- (001) SrNiO₂ surface [Cmcm], 3.7 Å thick: GGA-PBEsol surface energy 1.0 J/m2
- Mg5ZnO6 [C2/m], (100) surface, 19.0 Å film: PBE0@PBE theoretical band gap 5.6 eV
- zinc silicon nitride (ZnSiN₂) [R-3m]: revPBE+D3(BJ) (remark: doubtful: it includes the strain energy of another functional's geometry) formation energy -0.7 eV/atom
- Cd₆SSe₂Te₃ [P3m1], neutral selenium on the tellurium site (site 3 of 3), 36-atom host supercell, chemical potentials taken from the elemental phases: GGA-PBEsol formation energy -0.4 eV
- PtSSe [C2/m]: rev-vdW-DF2 volume 19 Å³/atom
- MgZnSiO₄ [Imma]: r²SCAN lattice constant a 5.616 Å, lattice constant b 5.757 Å, lattice constant c 8.474 Å
- Ni₃RuGeSi [Pmn2₁]: LDA (remark: doubtful) density of states within about 0.4 eV of the Fermi level 0.577 states/eV per atom
- alpha-tin monoxide [P4/nmm], nanosheet, 1 monolayer: PBE+D3(BJ) cleavage energy 0.5 J/m2
- (001) β-cobalt surface, 15.6 Å thick: GGA-PBEsol work function 4.8 eV [experiment: Co (fcc, Fm-3m): work function 5 eV]
- LiSbS₂ [C2/c], neutral sulfur vacancy defect, 32-atom host supercell, chemical potentials taken from the elemental phases: GGA-PBEsol formation energy 1.6 eV
- potassium tetrachloropalladate(II) (K₂PdCl₄) [P4/mmm], strontium at the potassium position, 1 in every 8 substituted: LDA (remark: doubtful) net spin moment of the cell 0.009 μB, largest spin moment on one atom 0.001 μB
- (11-20) ordered PbS₀.₅Se₀.₅ surface [R-3m], 4.3 Å thick: revPBE theoretical smallest direct gap 1.922 eV [experiment: bulk PbS0.5Se0.5 (alloy, Fm-3m): band gap 0.33 eV (300 K)]
- (010) FeNiB₂ surface [Pmn2₁], 10.2 Å thick: BLYP density of states within about 0.2 eV of the Fermi level 0.912 states/eV per atom
- (110) ordered Cd₀.₅Zn₀.₅Te surface [I-42d], 8.9 Å thick: GGA-PBE surface energy 0.2 J/m2
- Sr2TiRuO6 [I4/m], F substituting for O (6-fold site), 16.7% F: GGA-PBE (remark: doubtful) density of states within about 0.4 eV of the Fermi level 0.279 states/eV per atom, spin polarisation near the Fermi level -57.39 %
- tungsten ditelluride (WTe₂) [Pmn2₁]: PBE+rVV10L (remark: doubtful: it includes the strain energy of another functional's geometry) formation energy -0.1 eV/atom [experiment: formation enthalpy -38 kJ/mol (single crystal, 298.15 K, fluorine combustion calorimetry)]